Calculated properties

compound	symmetry	case	measured	method	remark	result
ZnCr5Se8	No. 216	-	-	DFT-r2SCAN	-	mean atomic volume 21.1 Å^3/atom
ScRu4Ga3(110) surface	No. 229	-	-	DFT-r2SCAN	-	E_surf 1.98 J/m²
Li4Co3Ti3Nb2O16	No. 8	-	-	r2SCAN+U	the magnetic order is undecided	maximum local moment m_max 2.58 Bohr magnetons; μ_0M_s 0.12 T; energy change from FM to the most stable non-FM ordering -9 meV per magnetic atom
Li3MgZn	No. 160	spin-orbit: if heavy	-	DFT-r2SCAN	-	r2SCAN electron-phonon resistivity at 300 K in the lowest-resistivity direction, including any SOC correction 14.18 μΩ cm; ratio of worst-direction to best-direction resistivity in r2SCAN, after any SOC correction 1.10; ρ_ph(77 K) from Ziman's formula (r2SCAN, with any SOC correction) 2.42 μΩ cm; r2SCAN phonon-limited temperature coefficient of resistivity α at 300 K with any correction for spin-orbit coupling 0.369 % per K; r2SCAN Drude scattering time τ of electrons at 300 K, including any SOC correction 8.2 fs; r²SCAN intraband plasma frequency with spin-orbit coupling correction, if any 6.38 eV
spinel MnSc2S4	-	-	ordered moment = 5.27 μB (cubic spinel, single crystal, for Mn, 1.38 K, single-crystal neutron diffraction refinement)	DFT-r2SCAN	-	maximum local moment m_max 4.23 Bohr magnetons; μ_0M_s 0.00 T; energy change from FM to the most stable non-FM ordering -7 meV per magnetic atom
Mg6NiO8	No. 225	-	-	r2SCAN+U	-	density 3.82 g/cc; energy above the lowest-energy combination of other phases -15 meV atom⁻¹
gadolinium tritelluride	No. 63	-	-	Boltzmann equation in r2SCAN+rVV10	-	off-diagonal share of the lattice thermal conductivity at 300 K from r2SCAN Boltzmann transport 3.58 %; mean fractional phonon linewidth ⟨Γ/ω⟩ at T = 300 K from r²SCAN 1.2 %
švenekite (monocalcium arsenate)	-	-	-	r2SCAN+rVV10	-	G-modulus 27 GPa; modulus of elasticity 67 GPa
ordered Hf0.75Zr0.25N	No. 194	-	-	DFT-r2SCAN	-	bulk modulus 272 GPa
LiNbO2	P63/mmc	-	-	DFT-HSE06	without LO-TO splitting	ω_max(Γ) 734 cm⁻¹
LiCa2FeN2	No. 136	temperature: 300, mass of: Li, mass: 100.0	-	Boltzmann equation in the hybrid HSE06, with Li's mass set to 100	without scattering by spins	κ_L along b at 300 K (BTE, HSE06, one element's mass modified) 5.84 W/m-K; HSE06 phonon thermal conductivity in the c direction at 300 K from the Boltzmann transport equation with the mass of one atomic species changed 5.08 W/m-K
Ba2CaBi2	Cmc21	-	-	DFT-r2SCAN	-	ΔH_f -1.16 eV/atom
potassium tetrabromoindate	No. 52	-	-	r2SCANh, of the electrons alone, at long wavelengths	-	birefringence 0.025; refractive index (RI) 1.684
rock-salt HfN	Fm-3m	-	-	DFT-PBEsol	-	magnetization M 0.00 Bohr magnetons per atom
ordered BaHf0.75Ti0.25O3	No. 123	-	-	DFT-HSE06	without LO-TO splitting	ω_max(Γ) 731 cm⁻¹
BaSrMn2O6	P63/mmc	(10-12) surface	-	r2SCAN+U	-	E_surf 1.28 J/m²
TiVC2	No. 166	-	-	DFT-r2SCAN	-	hyperbolic window width ΔE 0.00 eV; CIELAB chroma C*_ab 7; lightness L* 74; CIELAB a* 0.00; yellowness (b*) -7.1; lowest of the three principal plasma energies 4.78 eV
GaGe2Bi	No. 122	-	-	r2SCAN+rVV10	-	G-modulus 31 GPa; modulus of elasticity 79 GPa
La3As2S	No. 71	-	-	phonons alone in r2SCAN, at 300 K	-	r2SCAN electron mean free path at 300 K, including any spin-orbit correction 11.7 nm; phonon-limited electrical resistivity at 300 K 21.83 μΩ cm
cryptomelane KMn6O12	No. 87	-	-	DFT-r2SCAN	-	G-modulus 49 GPa; modulus of elasticity 131 GPa
MgCd4S5	I-4	(132) surface	-	r2SCAN+rVV10	-	E_surf 0.62 J/m²
Cu2MgSiSe4	Pmn21	-	-	DFT-r2SCAN	-	κ_ph,a (300 K, r2SCAN BTE) 3.74 W/m-K; lattice contribution to the thermal conductivity along b at 300 K (Boltzmann transport, r2SCAN meta-GGA) 3.10 W/m-K; lattice thermal conductivity along the c axis at 300 K (BTE, r2SCAN) 3.69 W/m-K; thermal-conductivity-weighted median phonon mean free path at 300 K from r2SCAN BTE calculations 133.4 nm; direction-averaged phonon thermal conductivity of the isotopically pure crystal at 300 K from the Boltzmann transport equation with r2SCAN 3.56 W/m-K; 4-phonon to total scattering rate ratio for heat-carrying modes (phonon BTE, r2SCAN, 300 K) 13.6 %
zircon (ZrSiO4)	-	-	-	G0W0 from r2SCAN, before the exciton	-	theoretical G₀W₀ quasiparticle gap (excitonic effects neglected) 7.35 eV
KLaSe2	No. 166	temperature: 300, mass of: K, mass: 204.4	-	Boltzmann equation in r2SCAN, with K's mass set to 204.4	-	relative coherence contribution to the lattice thermal conductivity at 300 K (BTE, r2SCAN, one element's mass changed) 2.80 %; four-phonon scattering fraction for heat-carrying modes at 300 K from the Boltzmann transport equation with r2SCAN and an altered atomic mass for one element 12.1 %; Λ_50 at 300 K (phonon BTE, r2SCAN, mass of one element changed) 13.5 nm; r2SCAN phonon thermal conductivity in the a direction at 300 K from Boltzmann transport theory with one element's mass artificially altered 2.33 W/m-K; r2SCAN lattice thermal conductivity κ_lat in the b direction at 300 K from the Boltzmann transport equation with one element's mass altered 2.33 W/m-K; c-axis lattice thermal conductivity at 300 K from the Boltzmann transport equation in r2SCAN with the atomic mass of one element altered 1.36 W/m-K
Ag2HgSiS4	No. 33	-	-	G0W0 with spin-orbit coupling	-	theoretical electronic band gap 2.06 eV
CdNi2TeO6	No. 146	-	-	r2SCAN+U	-	maximum local moment m_max 1.69 Bohr magnetons; μ_0M_s 0.00 T; energy change from FM to the most stable non-FM ordering -29 meV per magnetic atom
chromic fluoride	No. 167	-	-	r2SCAN, at 300 K with vibrations	-	r2SCAN volume at 300 K including vibrational effects 11.96 Å^3/atom
orthorhombic LaYO3	Pnma	-	-	r2SCANh	-	ΔH_f -3.79 eV/atom
cupric chromite	No. 141	temperature: 300, grain: 50, mass of: Cr, mass: 27.0	-	Boltzmann equation in r2SCAN+U, with Cr's mass set to 27	without scattering by spins	b-axis κ_L at 300 K (r2SCAN+U, phonon BTE, one element's mass altered) 6.62 W/m-K; phonon thermal conductivity in the c direction at 300 K from the BTE with r2SCAN+U force constants and an artificial mass for one element 6.40 W/m-K; directionally averaged κ_L (300 K, 50 nm grains, r²SCAN+U phonon BTE, one element's mass modified) 4.05 W/m-K
rock-salt SnS	Fm-3m	-	volume = 24.39 Å³/atom (diffraction)	DFT-r2SCAN	-	mean atomic volume 24.5 Å^3/atom
2H-MoTe2	P63/mmc	(0001) surface	ionisation energy = 4.9 eV ((0001) face, photoemission)	r2SCAN+rVV10	-	ionization potential 5.05 eV
GaSiO3	P-31m	-	-	DFT-HSE06	-	κ_L along the highest-κ_L direction (HSE06, 300 K) 50.75 W/m-K